Simulation summary

K4Sr28Sn11Bi28 (space group P23) by r2SCAN+rVV10 -> D$_{calc}$ 5.93 g/cm3, energy above the lowest-energy combination of other phases 71 meV per atom, energy of cohesion 3.14 eV/atom
TaMo$_{3}$ (space group Imma) by DFT-r2SCAN -> incompressibility 257 GPa
Cs3(P2O2F10)(PF6) (space group P-1) by the Bethe-Salpeter equation for an X-ray absorption spectrum (on r2SCAN's bands) -> σ$_{abs}$ at the first O K-edge XAS peak (BSE) 5.62 Mb
SO$_{2}$ (space group Aea2) by rev-vdW-DF2 -> net magnetic moment μ 0.00 μB per atom
Ir2B (space group P42/mnm) by DFT-r2SCAN -> computed bandgap 0.00 eV
NaAl4W3Re4O27 (space group Pc) by r2SCAN, from the optical spectrum -> intraband plasma frequency 3.48 eV
Ag$_{2}$In$_{4}$Se$_{7}$ (space group C2) by r2SCAN+rVV10 -> incompressibility 38 GPa
Fe$_{3}$Co$_{4}$ (space group R$\bar{3}$) by DFT-r2SCAN -> incompressibility 200 GPa
BaSr3Ti4O12 (space group P4/mmm) by r2SCAN+rVV10 -> V/N 12.0 Å³/atom
cubic CdNi₄Dy (space group F-43m, No. 216) by DFT-r2SCAN -> ⟨ε$_{2}$^inter⟩ (λ = 800–2500 nm) 51.3, ⟨σ$_{abs}$⟩/V over the 700–1350 nm band for a small sphere in H₂O 3.9 μm² per μm³, ⟨σ$_{abs}$⟩/V over the 400–700 nm band for a small sphere in H₂O 21.1 μm² per μm³
CdSn$_{2}$TeO$_{8}$ (space group C2/c) by TASK -> computed TASK lowest direct band gap minus fundamental band gap 0.00 eV
Rb$_{6}$PtGe$_{2}$O$_{2}$S$_{6}$ (space group P2$_{1}$/c) by DFT-HSE06 -> computed bandgap 3.26 eV
delta-TiH$_{2}$ (space group Fm$\bar{3}$m) by DFT-r2SCAN -> computed bandgap 0.00 eV [expt.: band gap = 0 eV (metallic, no gap)]
Mg3P2 (space group Pn-3m) by DFT-r2SCAN -> computed minimum vertical gap between the valence and conduction bands 1.53 eV [expt.: Mg3P2 (Ia-3): band gap = 1.6 eV (approximate value)]
Nb$_{2}$Ni (space group Fmmm) by DFT-r2SCAN -> modulus of elasticity in shear 64 GPa, modulus of elasticity 173 GPa
BaRu$_{2}$O$_{4}$ (010) (space group Pmmn) by DFT-r2SCAN -> vacuum work function 1.79 eV